Computed values

LuAgTe₂ (space group P3̄m1); GGA-PBEsol; atomic volume 26.5 Å3/atom
rhombohedral LaAlO₃ (space group R3̄c); GGA-PBEsol; atomic volume 10.8 Å3/atom [experiment: volume = 11.05 Å³/atom (diffraction)]
ZnNbF6 (space group Immm); r²SCAN; atomic volume 15.9 Å3/atom
ordered Zr₀.₅Ti₀.₅O₂ (space group Pmma); GGA-PBEsol; atomic volume 11.6 Å3/atom
Ti₂CrMnO₈ (space group Cm); GGA-PBEsol; atomic volume 11.2 Å3/atom
MgY₂Se₃ (space group I4/mmm); GGA-PBEsol; atomic volume 22.3 Å3/atom
La₅Nb₂O₁₂ (space group C2/m); MACE-MPA-0 (machine-learned potential); atomic volume 15.7 Å3/atom
ZnSiO₃ (space group Amm2); SevenNet-0+D3(BJ) (machine-learned potential); atomic volume 13.0 Å3/atom [experiment: ZnSiO3 (C2/c): volume = 11.05 Å³/atom (diffraction)]
Hg2Tl4SeO (space group P2/m); MS0; atomic volume 28.2 Å3/atom
Y₂PtTe (space group R3̄m); r2SCAN+D3(BJ); atomic volume 26.6 Å3/atom
AlIn₂As₃ (space group Cmc2₁); PET-OMat-S (machine-learned potential); atomic volume 27.4 Å3/atom
InAgCu₆Ni₄Sn₄ (space group C2/m); GGA-PBEsol; atomic volume 14.4 Å3/atom
CuSiAsS (space group R3m); GGA-PBEsol; atomic volume 18.7 Å3/atom
Y₃Ir (space group Pnma); r²SCAN; atomic volume 27.2 Å3/atom
W₄Al₃InO₁₆ (space group P1̄); CHGNet 0.3.0 (machine-learned potential); atomic volume 11.2 Å3/atom
Ba₆NO₃F₂ (space group C2/m); SevenNet-0 (machine-learned potential); atomic volume 23.3 Å3/atom
Zn₆S₅Se (space group C2); GGA-PBEsol; atomic volume 19.7 Å3/atom
AgZnInSe3 (space group Cm); SevenNet-0 (machine-learned potential); atomic volume 27.2 Å3/atom
PtGeS (space group Pca2₁); r²SCAN; atomic volume 17.1 Å3/atom
CdSn₂Te₃ (space group I4/mmm); PET-MAD-S 1.6 (machine-learned potential); atomic volume 31.0 Å3/atom
Ba₃AsClBr₂ (space group P4/mmm); GGA-PBEsol; atomic volume 38.7 Å3/atom
K2InGaS4 (space group Pc); MACE-MPA-0 (machine-learned potential); atomic volume 28.2 Å3/atom
As₃Se₄ (space group R3̄m); vdW-DF3-opt1; atomic volume 22.4 Å3/atom
Rh2PdPtO4 (space group P2/m); r²SCAN; atomic volume 12.0 Å3/atom
ZrMn6AlInSn4 (space group P-6m2); r²SCAN; atomic volume 18.6 Å3/atom
NbRhAu (space group I4mm); GGA-PBEsol; atomic volume 16.0 Å3/atom
Ti3Mo2C5 (space group C2/m); HSE; atomic volume 9.9 Å3/atom
BeTlBr₃ (space group C2/m); PET-MAD-S 1.6 (machine-learned potential); atomic volume 29.8 Å3/atom
Sc₂Ta₅VRu₈ (space group I4/mmm); GGA-PBEsol; atomic volume 15.2 Å3/atom
Ba₄Sn₂Bi₅ (space group P2/m); PET-OMat-S (machine-learned potential); atomic volume 39.1 Å3/atom
K₃TiCl₆ (space group R3̄); PET-OMat-S (machine-learned potential); atomic volume 30.7 Å3/atom
Ba2As3P3 (space group Cm); PET-OMat-S (machine-learned potential); atomic volume 27.4 Å3/atom